Calculated properties

formula, symmetry, theory, atomic volume [Å³ per atom], experimental value
K₃Cu₃Sb₂, R3̄m, DFT (r2SCAN), 28.1, -
Ba2AuI3, P21/m, r2SCAN+rVV10, 38.6, -
YPaAs2, P63/mmc, DFT (r2SCAN), 24.4, -
Cs₂BaSiO₄, P2₁/c, DFT (r2SCAN), 20.5, -
Hf₂Ga, P6₃/mmc, DFT (r2SCAN), 19.2, Hf2Ga (I4/mcm): volume 19.74 Å³/atom (diffraction)
ScZr₂O₄N, Cmcm, DFT (r2SCAN), 13.9, -
ZrTaSi₂PS, P4/nmm, DFT (r2SCAN), 16.1, -
Sr₂Cd₂Bi₃, C2/m, r2SCAN+rVV10, 32.6, -
BaLaPt₅₀, R3̄, DFT (r2SCAN), 15.9, -
BiInO₂F₂, P2/c, r2SCAN+rVV10, 14.0, -
Cs₂Sr₂TiTa₂O₁₀, Fmm2, DFT (r2SCAN), 15.0, -
BiTaO₅, Cc, DFT (r2SCAN), 12.7, -
Cs₂Ni₃C₁₄Te₄, P6/m, DFT (r2SCAN), 18.6, -
HgCd3, P-3m1, r2SCAN+rVV10, 21.8, -
MnCoSn, P4/nmm, DFT (r2SCAN), 16.6, -
Li4Ca4Sb3As, Pmn21, r2SCAN+rVV10, 23.3, -
ThTe₄, P4/mcc, r2SCAN+rVV10, 37.8, -
antiperovskite Mn₃NiN, Pm3̄m, DFT (r2SCAN), 11.7, volume 11.74 Å³/atom (diffraction)
Ca5Si4B30, Amm2, DFT (r2SCAN), 11.4, -
ScCoSn, F4̄3m, DFT (r2SCAN), 20.1, -
Sb₃AsS₄Br₃Cl, P1, r2SCAN+rVV10, 26.4, -
Pd₇Se₄, P4̄3m, hybrid DFT (HSE06), 18.5, -
RaBa(O2)2, P4/nmm, r2SCAN+rVV10, 17.1, -
Te2Se, P63mc, rev-vdW-DF2, 30.0, -
Zr₁₅Ge₆C₁₀, P3̄m1, DFT (r2SCAN), 15.6, -
Pd₄BeI, I4/mmm, DFT (r2SCAN), 17.3, -
Y₂Mg₁₀CuSi, P4/nmm, DFT (r2SCAN), 22.1, -
Ta₄MoCN₄, C2, DFT (r2SCAN), 10.7, -
NaBa₅GeBiO₂, Pnnm, hybrid DFT (HSE06), 30.4, -
SrRh, Pm3̄m, DFT (r2SCAN), 23.0, -
BaRh₄Al₄, P4/nmm, r2SCAN+rVV10, 17.2, -
Sr3As4Te4, Pmn21, r2SCAN+rVV10, 32.2, -